Calculations on TiSe [Pnma] with r2SCAN+rVV10 yield a maximum atomic magnetic moment μ_max of 0.21 μB, a magnetisation μ0M of 0.00 T, an unsigned degree of spin polarisation at EF of 0.00 % and an energetic preference for ferromagnetism over the lowest-lying alternative ordering of -5 meV per magnetic atom. With r2SCAN+U, we obtain for ilmenite-type MnZnO3 a maximum atomic magnetic moment μ_max of 2.65 μB, a magnetisation μ0M of 0.72 T and an energetic preference for ferromagnetism over the lowest-lying alternative ordering of 5 meV per magnetic atom. With r2SCAN+U, we obtain for hexagonal FeInO3 [P63/mmc] a maximum atomic magnetic moment μ_max of 3.84 μB, a magnetisation μ0M of 0.00 T and an energetic preference for ferromagnetism over the lowest-lying alternative ordering of -190 meV per magnetic atom. Calculations on MgMnTi2O6 [R3] with r2SCAN meta-GGA yield a maximum atomic magnetic moment μ_max of 4.04 μB, a magnetisation μ0M of 0.00 T and an energetic preference for ferromagnetism over the lowest-lying alternative ordering of -6 meV per magnetic atom. With r2SCAN meta-GGA, we obtain for VMnTe3 [P21/m] a maximum atomic magnetic moment μ_max of 4.04 μB, a magnetisation μ0M of 0.54 T, an unsigned degree of spin polarisation at EF of 94 % and an energetic preference for ferromagnetism over the lowest-lying alternative ordering of 33 meV per magnetic atom. Calculations on Cr2LaCaO6 [Pmn21] with r2SCAN+rVV10 yield a maximum atomic magnetic moment μ_max of 1.96 μB, a magnetisation μ0M of 0.00 T and an energetic preference for ferromagnetism over the lowest-lying alternative ordering of -38 meV per magnetic atom. Calculations on quadruple perovskite Ru4Cu3CaO12 with r2SCAN meta-GGA yield a maximum atomic magnetic moment μ_max of 0.94 μB, a magnetisation μ0M of 0.29 T and an unsigned degree of spin polarisation at EF of 100 %. With r2SCAN meta-GGA, we obtain for AlGaFe [P4/nmm] a maximum atomic magnetic moment μ_max of 1.39 μB, a magnetisation μ0M of 0.00 T, an unsigned degree of spin polarisation at EF of 0.00 % and an energetic preference for ferromagnetism over the lowest-lying alternative ordering of -146 meV per magnetic atom. With r2SCAN meta-GGA, we obtain for UFeBa2O6 [Fm-3m] a maximum atomic magnetic moment μ_max of 3.91 μB, a magnetisation μ0M of 0.48 T and an energetic preference for ferromagnetism over the lowest-lying alternative ordering of 20 meV per magnetic atom. Calculations on VY3O6 [R-3] with r2SCAN meta-GGA (remark: the magnetic order is undecided) yield a maximum atomic magnetic moment μ_max of 1.58 μB, a magnetisation μ0M of 0.17 T and an energetic preference for ferromagnetism over the lowest-lying alternative ordering of 0.0 meV per magnetic atom. With r2SCAN meta-GGA, we obtain for RuCoSrO5 [C2/c] a maximum atomic magnetic moment μ_max of 2.57 μB and a magnetisation μ0M of 0.11 T. With r2SCAN meta-GGA, we obtain for HoTiGe [P4/nmm] (remark: 4f moments left out) a maximum atomic magnetic moment μ_max of 0.73 μB, a magnetisation μ0M of 0.09 T, an unsigned degree of spin polarisation at EF of 32 % and an energetic preference for ferromagnetism over the lowest-lying alternative ordering of 5 meV per magnetic atom. Measurements on it find an ordered moment of 10 μB (for Ho, 2 K, neutron powder diffraction). With r2SCAN meta-GGA, we obtain for TiFeAs [Pnma] a maximum atomic magnetic moment μ_max of 2.50 μB, a magnetisation μ0M of 0.00 T, an unsigned degree of spin polarisation at EF of 0.00 % and an energetic preference for ferromagnetism over the lowest-lying alternative ordering of -39 meV per magnetic atom. Calculations on La2In [P-6m2] with r2SCAN meta-GGA yield a maximum atomic magnetic moment μ_max of 0.34 μB, a magnetisation μ0M of 0.00 T, an unsigned degree of spin polarisation at EF of 0.00 % and an energetic preference for ferromagnetism over the lowest-lying alternative ordering of -9 meV per magnetic atom. Calculations on Sr4NdMn5O15 [C2/m] with r2SCAN meta-GGA (remark: 4f moments left out) yield a maximum atomic magnetic moment μ_max of 2.67 μB, a magnetisation μ0M of 0.00 T, an unsigned degree of spin polarisation at EF of 0.00 % and an energetic preference for ferromagnetism over the lowest-lying alternative ordering of -32 meV per magnetic atom. With r2SCAN meta-GGA, we obtain for NiCo2Ta [R-3m] (remark: the magnetic order is undecided) a maximum atomic magnetic moment μ_max of 0.70 μB, a magnetisation μ0M of 0.24 T, an unsigned degree of spin polarisation at EF of 68 % and an energetic preference for ferromagnetism over the lowest-lying alternative ordering of 1 meV per magnetic atom. Calculations on La4MgMo2O12 [P-1] with r2SCAN+U yield a maximum atomic magnetic moment μ_max of 0.50 μB, a magnetisation μ0M of 0.00 T and an energetic preference for ferromagnetism over the lowest-lying alternative ordering of -1.9 meV per magnetic atom. Calculations on Cu2O3 [R-3c] with r2SCAN+U yield a maximum atomic magnetic moment μ_max of 0.88 μB, a magnetisation μ0M of 0.00 T and an energetic preference for ferromagnetism over the lowest-lying alternative ordering of -99 meV per magnetic atom. With r2SCAN+U, we obtain for Li2Ni3RhO8 [C2/m] a maximum atomic magnetic moment μ_max of 1.54 μB and a magnetisation μ0M of 0.00 T. Calculations on Y12Co6Cu [Im-3] with r2SCAN meta-GGA yield a maximum atomic magnetic moment μ_max of 0.91 μB, a magnetisation μ0M of 0.07 T, an unsigned degree of spin polarisation at EF of 1 % and an energetic preference for ferromagnetism over the lowest-lying alternative ordering of 5 meV per magnetic atom. With HSE06 hybrid DFT, we obtain for LiLa2MoO6 [P21/c] a maximum atomic magnetic moment μ_max of 0.48 μB, a magnetisation μ0M of 0.09 T and an energetic preference for ferromagnetism over the lowest-lying alternative ordering of 2 meV per magnetic atom. Calculations on FeNbB [P-62m] with r2SCAN+rVV10 yield a maximum atomic magnetic moment μ_max of 1.79 μB, a magnetisation μ0M of 0.12 T, an unsigned degree of spin polarisation at EF of 28 % and an energetic preference for ferromagnetism over the lowest-lying alternative ordering of -123 meV per magnetic atom. With r2SCAN meta-GGA, we obtain for Pd6FeMn [P4/mmm] a maximum atomic magnetic moment μ_max of 4.14 μB, a magnetisation μ0M of 0.93 T, an unsigned degree of spin polarisation at EF of 45 % and an energetic preference for ferromagnetism over the lowest-lying alternative ordering of 67 meV per magnetic atom. With r2SCAN+U, we obtain for Lu2Mn2O7 [Fd-3m] a maximum atomic magnetic moment μ_max of 2.69 μB, a magnetisation μ0M of 0.59 T and an energetic preference for ferromagnetism over the lowest-lying alternative ordering of 5 meV per magnetic atom. In experiments on Lu2Mn2O7 (Fd-3m), the saturation moment per atom is 0.4727 μB (powder, 5 K, magnetization versus field). Calculations on V4BaO9 [P2/c] with r2SCAN+U yield a maximum atomic magnetic moment μ_max of 0.78 μB, a magnetisation μ0M of 0.00 T and an energetic preference for ferromagnetism over the lowest-lying alternative ordering of -3 meV per magnetic atom. With r2SCAN meta-GGA, we obtain for zinc-blende CoO [F-43m] a maximum atomic magnetic moment μ_max of 2.29 μB, a magnetisation μ0M of 0.00 T and an energetic preference for ferromagnetism over the lowest-lying alternative ordering of -139 meV per magnetic atom. In experiments on CoO (NaCl type), the ordered moment is 3.8 μB (for Co, low temperature, type 2 structure, moment 11.5 deg from [001], neutron diffraction). Calculations on CuGdBr [P-3m1] with r2SCAN+rVV10 yield a maximum atomic magnetic moment μ_max of 7.14 μB, a magnetisation μ0M of 0.00 T, an unsigned degree of spin polarisation at EF of 0.00 % and an energetic preference for ferromagnetism over the lowest-lying alternative ordering of -11 meV per magnetic atom. With r2SCAN meta-GGA, we obtain for RuLa2N3 [Immm] a maximum atomic magnetic moment μ_max of 0.99 μB, a magnetisation μ0M of 0.00 T, an unsigned degree of spin polarisation at EF of 0.00 % and an energetic preference for ferromagnetism over the lowest-lying alternative ordering of -85 meV per magnetic atom. With r2SCAN meta-GGA, we obtain for MnSmO3 [Pnma] (remark: 4f moments left out) a maximum atomic magnetic moment μ_max of 3.24 μB, a magnetisation μ0M of 0.00 T and an energetic preference for ferromagnetism over the lowest-lying alternative ordering of -6 meV per magnetic atom. With r2SCAN meta-GGA, we obtain for IrInO4 [P21/c] a maximum atomic magnetic moment μ_max of 0.58 μB, a magnetisation μ0M of 0.00 T, an unsigned degree of spin polarisation at EF of 0.00 % and an energetic preference for ferromagnetism over the lowest-lying alternative ordering of -66 meV per magnetic atom. With r2SCAN+U, we obtain for CaMn2SnO6 [R3] (remark: the magnetic order is undecided) a maximum atomic magnetic moment μ_max of 4.17 μB, a magnetisation μ0M of 0.00 T and an energetic preference for ferromagnetism over the lowest-lying alternative ordering of -5 meV per magnetic atom. With r2SCAN meta-GGA, we obtain for Ga2FeMn [P4/mmm] a maximum atomic magnetic moment μ_max of 3.35 μB, a magnetisation μ0M of 0.16 T, an unsigned degree of spin polarisation at EF of 2 % and an energetic preference for ferromagnetism over the lowest-lying alternative ordering of -93 meV per magnetic atom.